Computed values

Q: What does r2SCAN give for InAl4PAs4 (space group R3m) (+2% isotropic strain within the (0001) plane) (remark: without LO-TO splitting)?
A: The highest-frequency Γ mode without LO–TO splitting is 432 cm⁻¹.

Q: What does r2SCAN give for NiGaP (space group F-43m) (lattice fixed to that of NiAlP) (remark: without LO-TO splitting)?
A: The highest-frequency Γ mode without LO–TO splitting is 253 cm⁻¹.

Task: estimate the PBEsol result for HgSe (mercury(II) selenide) (space group Pmmn) (remark: without LO-TO splitting).
Answer: highest-frequency Γ mode without LO–TO splitting 183 cm⁻¹
As measured, HgSe (F-43m) has a highest zone-centre phonon of 133 cm⁻¹ (90 K, Raman scattering).

Task: estimate the MACE-MPA-0 (machine-learned potential) result for Ba2MgPd (space group R3m) (remark: without LO-TO splitting).
Answer: highest-frequency Γ mode without LO–TO splitting 223 cm⁻¹

Q: What does r²SCAN+D3(BJ) give for beta-beryllium monoxide (+1.5% isotropic strain within the (110) plane) (remark: without LO-TO splitting)?
A: The highest-frequency Γ mode without LO–TO splitting is 982 cm⁻¹.
As measured, unstrained BeO (bromellite, P63mc) has a highest zone-centre phonon of 1097 cm⁻¹ (Raman).

Q: What does HSE06 give for elpasolite cesium sodium indium chloride (lattice fixed to that of Cs2AgInCl6) (remark: without LO-TO splitting)?
A: The highest-frequency Γ mode without LO–TO splitting is 288 cm⁻¹.
When unstrained Cs2NaInCl6 (Fm-3m) is measured, the highest zone-centre phonon is 294.6 cm⁻¹ (single crystal, Raman spectroscopy).

Q: What does PBEsol give for Ga6P3As2Sb (space group P3m1) (remark: without LO-TO splitting)?
A: The highest-frequency Γ mode without LO–TO splitting is 368 cm⁻¹.

Task: estimate the r2SCAN result for V2PdC (space group R3m) (remark: without LO-TO splitting).
Answer: highest-frequency Γ mode without LO–TO splitting 710 cm⁻¹

Q: What does HSE06 give for BaAg2SiSTe3 (space group Cm) (remark: without LO-TO splitting)?
A: The highest-frequency Γ mode without LO–TO splitting is 510 cm⁻¹.

Q: What does r2SCAN give for Hg4SSe3 (space group R3m) (remark: without LO-TO splitting)?
A: The highest-frequency Γ mode without LO–TO splitting is 245 cm⁻¹.

Task: estimate the rVV10 result for HgP2 (space group P-3m1) (remark: without LO-TO splitting).
Answer: highest-frequency Γ mode without LO–TO splitting 511 cm⁻¹

Task: estimate the PET-OMAD-S (machine-learned potential) result for Sr2MgLi (space group P4mm) (remark: without LO-TO splitting).
Answer: highest-frequency Γ mode without LO–TO splitting 251 cm⁻¹

Task: estimate the MACE-MPA-0 (machine-learned potential) result for Ta2HfW3 (space group Cmmm) (remark: without LO-TO splitting).
Answer: highest-frequency Γ mode without LO–TO splitting 170 cm⁻¹

Q: What does r2SCAN give for Ba3SrZn2S6 (space group Cm) (remark: without LO-TO splitting)?
A: The highest-frequency Γ mode without LO–TO splitting is 302 cm⁻¹.

Task: estimate the PBEsol result for famatinite (Cu3SbS4) (-2% uniaxial deformation along [100]) (remark: without LO-TO splitting).
Answer: highest-frequency Γ mode without LO–TO splitting 309 cm⁻¹
Experimentally, Cu3SbS4 (I-42m) has a highest zone-centre phonon of 340 cm⁻¹ (nanostructure, micro-Raman).

Q: What does PBEsol give for Ag2SiSe3 (space group P21/c) (remark: without LO-TO splitting)?
A: The highest-frequency Γ mode without LO–TO splitting is 446 cm⁻¹.

Q: What does r2SCAN give for B2Al2P3As (space group P3m1) (remark: without LO-TO splitting)?
A: The highest-frequency Γ mode without LO–TO splitting is 702 cm⁻¹.

Q: What does SevenNet-l3i5+D3(BJ) (machine-learned potential) give for MgZn2F6 (space group P-31m) (remark: without LO-TO splitting)?
A: The highest-frequency Γ mode without LO–TO splitting is 458 cm⁻¹.

Task: estimate the PET-MAD-S 1.6+D3(BJ) (machine-learned potential) result for Ga4TeS3 (space group P3m1) (-2.25% isotropic strain within the (0001) plane) (remark: without LO-TO splitting).
Answer: highest-frequency Γ mode without LO–TO splitting 359 cm⁻¹

Task: estimate the PBEsol result for LaAuGa6 (space group P4/mmm) (biaxially strained by +2% in the (100) plane, cell otherwise fixed) (remark: without LO-TO splitting).
Answer: highest-frequency Γ mode without LO–TO splitting 237 cm⁻¹

Task: estimate the PET-OMat-S (machine-learned potential) result for Ti3Rh (space group Pm-3m) (remark: without LO-TO splitting).
Answer: highest-frequency Γ mode without LO–TO splitting 292 cm⁻¹

Task: estimate the LDA result for Cu2ZnCl4 (space group P-42m) (remark: without LO-TO splitting).
Answer: highest-frequency Γ mode without LO–TO splitting 298 cm⁻¹

Q: What does optB88-vdW give for In2ZrF6 (space group P-3m1) (-3.6% isotropic strain within the (0001) plane) (remark: without LO-TO splitting)?
A: The highest-frequency Γ mode without LO–TO splitting is 558 cm⁻¹.

Q: What does HISS give for GdVO4 (gadolinium orthovanadate) (space group P4/nbm) (uniaxial strain ∥ [110]: -3%, transverse dimensions constant) (remark: without LO-TO splitting)?
A: The highest-frequency Γ mode without LO–TO splitting is 895 cm⁻¹.
In experiments on unstrained GdVO4 (I41/a), the highest zone-centre phonon is 830 cm⁻¹ (Raman).